Computed values

compound, space group, case, expt., method, remark, V/N [Å³/atom]
AlAsInP, R3m, "biaxial ε∥ = -1.5%, (0001) plane", -, DFT-PBEsol, -, 23.6
tantalum vanadium phosphide Ta2VP3, P-6, -, -, DFT-PBEsol, -, 16.7
B2NP, P-6m2, -, -, GFN1-xTB (tight binding), doubtful: it relaxed to a cell whose proportions differ from the given one's by over 8%, 11.7
ordered SnS1.25Se0.75, Cm, "ordering with Cm symmetry, 54% of pairs unlike", -, PBE+D3(BJ), -, 23.7
ordered MgSe0.25Te0.75, P3m1, "biaxial ε∥ = -1.5%, (0001) plane", -, DFT (LDA), -, 30.1
ordered W0.75Mo0.25O3, R-3, "biaxial ε∥ = +1%, (11-20) plane", -, DFT-PBE, -, 14.2
4H-Si, P63/mmc, -, "Si (Fd-3m): volume = 20.02 Å³/atom (298 K, diffraction)", DFT-PBEsol, -, 20.1
sodium lanthanum gold oxide NaLaAu4O8, I-4, -, -, DFT-PBEsol, -, 13.4